Calculated properties

formula; symmetry; system; method; remark; result; observed
Cr3Al2B2; Cmmm; -1% biaxial strain in the (001) plane; PBEsol+DMFT; not the ground state; "max. long-lived d moment (PM state) 2.445 μB; maximum equal-time d-shell moment 2.929 μB"; -
epsilon-NbN; P63/mmc; -; DFT (PBEsol); -; density of states N(E) averaged over approximately EF ± 0.2 eV 0.627 states/eV per atom; -
cubic CrSi; P213; +3% biaxial strain in the (110) plane; DFT (PBEsol); -; "energy difference ΔE with respect to the unstrained lattice 27.57 meV atom⁻¹; half-trace of the in-plane stress tensor (compression negative) 11.81 GPa"; -
Al2SSe2; I41md; at 2 GPa; hybrid DFT (HSE06); -; "unit-cell parameter a 6.864 Å; c lattice constant 10.92 Å; volumetric mass density 3.149 g/cm3; average nearest-neighbour interatomic distance 2.273 Å"; -
orthorhombic Zr2NiRu; Pmc21; -; DFT (r2SCAN); -; "volumetric mass density 8.228 g/cm3; average nearest-neighbour interatomic distance 2.593 Å; unit-cell parameter a 4.347 Å; unit-cell parameter b 5.151 Å; c lattice constant 6.169 Å; ⟨d⟩ from the Ru site to its 9 NNs 2.765 Å"; -
tetragonal Y6Ir4AgAu; I4/mmm; -; MACE-MPA-0 (machine-learned potential); -; "G_VRH 33.59 GPa; Hill-averaged Young's modulus 90.74 GPa; elastic stiffness constant C11 153.2 GPa; elastic stiffness constant C12 73.17 GPa; elastic stiffness constant C13 81.87 GPa; elastic stiffness constant C33 133.0 GPa"; -
orthorhombic ZrGe; Pnma; -; LAK; doubtful: it includes the strain energy of another functional's geometry; enthalpy of formation -0.78 eV per atom; -
monoclinic CaSi2O5; -; -; hybrid DFT (HSE06); -; enthalpy of formation -3.01 eV per atom; CaSi2O5 (P-1): formation enthalpy = -2483 kJ/mol (by high-temperature oxide melt calorimetry)
monoclinic C16H24Cl4CuN2; C2; -; HSE06+D3; -; net magnetic moment μ 0.02 μ_B/atom; -
rhombohedral Mg4Zn3O7; R3m; -; DFT (r2SCAN); -; "volumetric mass density 5.077 g/cm3; average nearest-neighbour interatomic distance 2.107 Å; unit-cell parameter a 2.993 Å; c lattice constant 51.26 Å"; -
triclinic C13H6Se12; P-1; -; rVV10; doubtful: the gap is so narrow that the bands may be inverted; directional harmonic mean hole mass ⟨1/mh*⟩⁻¹ 0.851 m₀; -
monoclinic InLu5N6; C2/m; on the lattice of LaLu5N6; HSEsol; -; calculated Eg (direct) 2.542 eV; -
rhombohedral BaRa2Sc3Si3H3; R3; -; DFT (PBEsol); doubtful: it relaxed to a cell whose proportions differ from the given one's by over 8%; volume 23.4 Å³ per atom; -
orthorhombic CO; Pnma; at 0.5 GPa; HSE06+D3; -; calculated Eg (direct) 7.441 eV; -
Sc5BiSe4; Immm; -; hybrid DFT (HSE06); -; calculated energy band gap 0.00 eV; -
hexagonal ZrMn6GaPb5; P-6m2; -; DFT (r2SCAN); not the ground state; "unit-cell parameter a 5.754 Å; c lattice constant 9.316 Å; volumetric mass density 9.489 g/cm3; average nearest-neighbour interatomic distance 2.872 Å"; -